Simulation summary

Task: estimate the r2SCAN result for Ag2In3 intermetallic [No. 12] (under an applied pressure of 0.5 GPa).
Answer: density of states within about 0.2 eV of the Fermi level 0.335 states/eV per atom

Task: estimate the PBE result for FeCoMnNi intermetallic [No. 99].
Answer: density of states within about 0.2 eV of the Fermi level 0.864 states/eV per atom, spin polarisation near the Fermi level -65.02 % and largest spin moment on one atom 3.254 μB

Q: What does PBEsol give for ordered Sc0.5In0.5N [No. 31]?
A: The lowest optical phonon at the zone centre (negative if imaginary) is 97.35 cm⁻¹, the mean electronic relative permittivity is 6.977 and the long-wavelength refractive index (mean over directions) is 2.641.

Task: estimate the r²SCAN+D3(BJ) result for Mo2SeTe3 [Pm] (+2% biaxial strain in the (001) plane, other dimensions held).
Answer: mean distance to the nearest neighbour 2.681 Å, shortest distance from Mo to its first shell of neighbours 2.526 Å and longest distance from Mo to its first shell of neighbours 2.933 Å

Experiment gives CaCO3 (calcite, R-3c) a highest zone-centre phonon of 1440 cm⁻¹ (powder, film, micro-Raman).
Task: estimate the MACE-MPA-0 (machine-learned potential) result for calcite calcium carbonate (remark: without LO-TO splitting).
Answer: highest zone-center phonon frequency 1400 cm-1

In experiments on ZrO2 (phase not stated), the band gap is 5.8 eV (gate oxide).
Task: estimate the HSE06@PBE result for ZrO2 [Pca21] (-1% biaxial strain in the (001) plane).
Answer: computed band gap 5.92 eV

Task: estimate the PBEsol result for As2FeAlSe6 [No. 160].
Answer: density 4.732 g/cm³, mean distance to the nearest neighbour 2.414 Å, lattice constant a 6.843 Å, lattice constant c 18.34 Å and mean distance from the Se site to its first shell of neighbours 2.469 Å

Q: What does rVV10 give for the strontium ruthenium tin oxide Sr2RuSnO6 [No. 123] (remark: doubtful: it includes the strain energy of another functional's geometry)?
A: The formation energy is -2.15 eV/atom.

Task: estimate the GFN1-xTB (tight binding) result for wurtzite aluminum monophosphide.
Answer: volume 21.5 Å³/atom

Q: What does r2SCAN give for the zirconium tantalum iridium silicide ZrTa2IrSi4 [No. 6] (remark: doubtful: it includes the strain energy of another functional's geometry)?
A: The formation energy is -0.46 eV/atom.

Q: What does PBEsol give for Ir3Mo3Ge2Si [No. 174] (using the Mo3Co3Ge2Si cell parameters)?
A: The mean distance to the nearest neighbour is 2.354 Å and the mean distance from the Ir site to its 12 nearest neighbours is 2.633 Å.

Task: estimate the PBE result for ordered Hf0.25Zr0.75O2 [No. 3].
Answer: mean electron effective mass 1.43 m_e

Task: estimate the PBEsol result for Ni2PdIrSi2Ge2 [No. 6].
Answer: volume 13.8 Å³/atom

Task: estimate the PBE result for stage-1 rubidium graphite ([010] axis strained uniaxially by +2.4%).
Answer: volume 13.7 Å³/atom

Q: What does MACE-MPA-0 (machine-learned potential) give for AlGaScInO6 [No. 146]?
A: The lowest optical phonon at the zone centre (negative if imaginary) is 146.3 cm⁻¹.

As measured, unstrained SrTiO3 (Pm-3m) has a volume of 11.85 Å³/atom (diffraction).
Q: What does RPBE give for cubic strontium titanium oxide (-1% isotropic strain within the (111) plane)?
A: The volume is 12.4 Å³/atom.

Q: What does PBE give for SrSnO3 [Cmcm] (remark: doubtful: it includes the strain energy of another functional's geometry)?
A: The energy relative to the Pm-3m structure is 12.24 meV/atom.

Task: estimate the GW (G₀W₀@PBE) result for NaBr2F [No. 123].
Answer: computed smallest direct gap 2.832 eV

Task: estimate the r2SCAN result for LuTaO4 [C2] (remark: doubtful: it includes the strain energy of another functional's geometry).
Answer: energy relative to the P2/c order 70.42 meV/atom

Q: What does rev-vdW-DF2 give for the zirconium palladium telluride ZrPdTe4 [No. 10]?
A: The volume is 27.6 Å³/atom.

Task: estimate the PBEsol result for Cu2CdSnO4 [P-3m1].
Answer: spin polarisation near the Fermi level -37.47 % and largest spin moment on one atom 0.179 μB

When unstrained Sr3Ru2O7 (I4/mmm) is measured, the volume is 12.96 Å³/atom (diffraction).
Q: What does PBE give for tetragonal SRO327 (-2.25% isotropic strain within the (100) plane)?
A: The volume is 13.0 Å³/atom.

Task: estimate the PBE result for P2TeO8 [Pnnm] (+3% biaxial strain in the (001) plane).
Answer: energy relative to the unstrained cell 5.641 meV/atom and mean in-plane stress, positive in tension 2.722 GPa

Q: What does GW (G₀W₀@PBE) give for the indium gallium phosphide In2GaP3 [No. 156] (+1.5% isotropic strain within the (0001) plane)?
A: The computed band gap is 1.07 eV.